First-principles data

Within PET-OMat-S (machine-learned potential), a Li-for-Au substitution in ZrAuGe2 (No. 123) (1 out of 8) is found to have a substitution energy E_sub of -0.10 eV.
Ti4Fe4CoIr3In4 (No. 215) was studied in OFR2 (remark: doubtful: it includes the strain energy of another functional's geometry), where its ΔE_f equals -0.29 eV/atom.
Within HSE06, the (110) surface of Sc5Co4Pd (No. 123) (6.5 Å thick) is found to have an electronic density of states near the Fermi level (within about 0.2 eV) of 0.512 states/eV per atom.
A Te-for-Al substitution in chalcopyrite AgAlS2 (1 out of 10) was studied in HSE06, where its substitution energy E_sub equals 5.20 eV.
The (100) surface of Zr2TiGeO8 (No. 65) (9.9 Å thick) was studied in PBEsol, where its γ_surf equals 1.00 J/m2.
HfTaS2Te2 (No. 156) was studied in rev-vdW-DF2, where its ΔE_f equals -0.96 eV/atom.
A Se-for-P substitution in In2Ga2PAs3 (No. 6) (1 out of 4) was studied in r2SCAN, where its computed maximum gap around the Fermi energy equals 0.421 eV and its computed energy of the lowest unoccupied state relative to the highest occupied state equals 0.000 eV.
Within Stillinger-Weber (force field), the (010) surface of Hg3Se2Te (Cc) (13.3 Å film) is found to have a γ_surf of 0.48 J/m2.
Within HSE06, Mg2Cd3Te5 (No. 8) is found to have a computed maximum gap around the Fermi energy of 2.142 eV and a computed energy of the lowest unoccupied state relative to the highest occupied state of 2.142 eV. In experiments on Cd0.6Mg0.4Te (alloy, F-43m), the band gap is 2.35 eV (film, 5 K).
Within r2SCAN, the (100) surface of GaI2 (C2) (20.6 Å film) is found to have an electron affinity (EA) of 3.87 eV.
A 2D sheet of MgSnGe2O6 (No. 146) (1 ML) was studied in rVV10, where its ΔE_f equals -1.78 eV/atom.
A Rh-for-Cu substitution in CaCuO2 (No. 123) (1 out of 8) was studied in HSE06 (remark: doubtful: it includes the strain energy of another functional's geometry), where its substitution energy E_sub equals -2.98 eV.
Within HSE06, a film, in (100) orientation, of Mg2TaN3 (film thickness ca. 10 Å, Miller–Bravais indices {11-20} in the hexagonal parent, Zn substitution at the outermost Mg positions) is found to have a computed direct gap E_g,dir of 3.905 eV.
Neutral Sr on the La site in SrLa2Ni9 (No. 166) (simulation box of 36 atoms) was studied in HSE06 (remark: doubtful), where its M_tot per cell equals 10.02 μB.
Within PBEsol, YNi4Ga2Al (No. 166) is found to have a V/N of 14.0 Å^3/atom.
A neutral Sn monovacancy in Y2AgSn (No. 123) (simulation box of 32 atoms) was studied in r²SCAN+SOC, where its electronic density of states near the Fermi level (within about 0.4 eV) equals 0.791 states/eV per atom.